DFT results

Ni1 Pd2 Ta1 (P4/mmm, tetragonal), -1.2% equibiaxial strain in (001); HSE06; lowest optical phonon at the zone centre (negative if imaginary) 104.4 cm⁻¹
Au1 Mg1 Ti1 Zn1 (F-43m, cubic); LDA; density of states within about 0.2 eV of the Fermi level 0.522 states/eV per atom; mean Fermi velocity 3.924 10⁵ m/s; shear modulus (Hill average) 54.50 GPa; Young's modulus (Hill average) 143.5 GPa; elastic constant C11 161.0 GPa; elastic constant C12 114.9 GPa
Au1 F1 (I4_1/amd, tetragonal); r²SCAN (remark: doubtful); hole mass (harmonic mean over directions) 0.590 m_e
Bi3 O4 Se2 Y1 (Amm2, orthorhombic), (001) biaxial strain, ε_∥ = +1%, ε_⊥ = 0; GGA-PBEsol; lowest optical phonon at the zone centre (negative if imaginary) 50.16 cm⁻¹; mean electronic relative permittivity 10.65; long-wavelength refractive index (mean over directions) 3.263
C1 N2 O1 Zr4 (P2/m, monoclinic); HSE06; density of states within about 0.2 eV of the Fermi level 0.246 states/eV per atom
Al3 In2 P4 Sb1 (R3m, rhombohedral), +1% equibiaxial strain in (11-20); HSE06; lattice constant a 4.110 Å; lattice constant c 50.72 Å; density 3.766 g/cm³; mean distance to the nearest neighbour 2.463 Å; shortest distance from Al to its first shell of neighbours 2.375 Å; longest distance from Al to its first shell of neighbours 2.675 Å
Ga3 Hf1 N3 Zr5 (Cm, monoclinic); PET-OMat-S (machine-learned potential) (remark: without LO-TO splitting); highest zone-center phonon 509 cm⁻¹
O3 Y2 (P6_3/mmc, hexagonal); HSE06; volume 15.1 Å³ per atom; vs measured: O3 Y2 (Ia-3): volume 14.91 Å³/atom (diffraction)
Ti3Mo3PdAl (R3); GGA-PBEsol; lowest optical phonon at the zone centre (negative if imaginary) 108.0 cm⁻¹
Al3PAsSb (Cm); r²SCAN; lowest optical phonon at the zone centre (negative if imaginary) 55.16 cm⁻¹
Al3 Co4 Sn1 (P4/mmm, tetragonal); PBEsol+DMFT; largest lasting moment of a d shell in the paramagnet 0.230 μB; largest instantaneous moment of a d shell 1.334 μB; mass enhancement of the quasiparticles 1.449
Pb2MgN6C6O6 (R-3), on the lattice of Ba2MgN6C6O6; HSE06 (remark: without LO-TO splitting); highest zone-center phonon 1570 cm⁻¹
Se3 Ti1 (Cmcm, orthorhombic), same cell size and shape as TiS3; r2SCAN+D3(BJ); density of states within about 0.2 eV of the Fermi level 0.219 states/eV per atom
ordered Na0.5Li0.5O (P-6m2, hexagonal); r²SCAN (remark: doubtful: two programs disagree under PBEsol); static dielectric constant 23.5
α-CO; r2SCAN+D3(BJ)-ATM; computed smallest direct gap 6.590 eV
B2NP (P-4m2), at 6 GPa; PET-OMAD-S (machine-learned potential); mean lattice thermal conductivity at 300 K 114.5 W/(m K); lattice thermal conductivity across the c axis at 300 K 117.0 W/(m K); lattice thermal conductivity along the c axis at 300 K 109.5 W/(m K); mean lattice thermal conductivity at 300 K with a single isotope of each element 122.4 W/(m K)
Ca2 Ra3 Se3 Sr1 Te3 (Cm, monoclinic); N12 (remark: doubtful: it includes the strain energy of another functional's geometry); energy of mixing from RaSrSeTe and RaCaSeTe in the R3m structure 3.644 meV/atom
Ba3 Nb2 O9 Sr1 (P-3m1, trigonal); LDA; computed band gap 3.02 eV
CaFe2Al3 (P4/mmm), +3.38% shear strain between [110] and [001]; rev-vdW-DF2; density of states within about 0.2 eV of the Fermi level 0.932 states/eV per atom; spin polarisation near the Fermi level -55.71 %; largest spin moment on one atom 0.541 μB; energy relative to the unstrained cell 4.478 meV/atom; shear stress 2.816 GPa
Mg1 O6 Sb2 (C2/m, monoclinic); optB88-vdW; formation energy -1.81 eV per atom; vs measured: Mg1 O6 Sb2 (bystromite (tetragonal), P42/mnm): formation enthalpy -1743 kJ/mol (powder, 298.15 K, high-temperature oxide melt solution calorimetry)
Bi1 Br1 Ca4 Te2 (I4/mmm, tetragonal), P = 1 GPa; HSE06; computed smallest direct gap 1.722 eV
Al1 Ba1 In1 Pd1 (R3m, rhombohedral); r²SCAN; density 5.877 g/cm³; mean distance to the nearest neighbour 2.902 Å; lattice constant a 4.537 Å; lattice constant c 18.34 Å; mean distance from the Al site to its 6 nearest neighbours 2.731 Å
Bi1 Ga1 Ge2 Se5 (Cm, monoclinic); HSE06; formation energy -0.30 eV per atom
Ga1 Hf2 Mn3 (R-3m, rhombohedral), +1% equibiaxial strain in (0001); HSE06; volume 14.6 Å³ per atom
Au3 Si1 (P6_3/mmc, hexagonal); r²SCAN; density 14.80 g/cm³; mean distance from the Au site to its 12 nearest neighbours 2.918 Å
Mg1 Mo1 Pd6 (P4/mmm, tetragonal); GGA-PBEsol; lowest optical phonon at the zone centre (negative if imaginary) 110.9 cm⁻¹; resistivity from phonons at 300 K (in the basal plane) 27.69 μΩ cm; resistivity from phonons at 300 K (along c) 132.1 μΩ cm; electron-phonon coupling constant λ 0.216; electrons' mean free path at 300 K 8.810 nm
CsI2 (C2/m), +4.5% shear strain between [010] and [100]; GGA-PBEsol; energy relative to the unstrained cell 0.783 meV/atom; shear stress 0.108 GPa
Ga1 Mn1 Rh2 (Fm-3m, cubic), under uniaxial strain of +1.5% in the [001] direction, other dimensions fixed; HSEsol; computed band gap 0.00 eV
Cd3HgTe4 (R3m), +0.75% uniaxial strain along [1-100]; HSE06; volume 35.4 Å³ per atom
Au1 Rb1 S2 (P4/mbm, tetragonal); PBEsol+D3(BJ); computed band gap 1.03 eV
C1 Sn1 (P3m1, trigonal); GGA-PBEsol; volume 15.9 Å³ per atom
InSnSb2 (Cmmm), on the lattice of AuSnSb2; LDA; lowest optical phonon at the zone centre (negative if imaginary) 39.30 cm⁻¹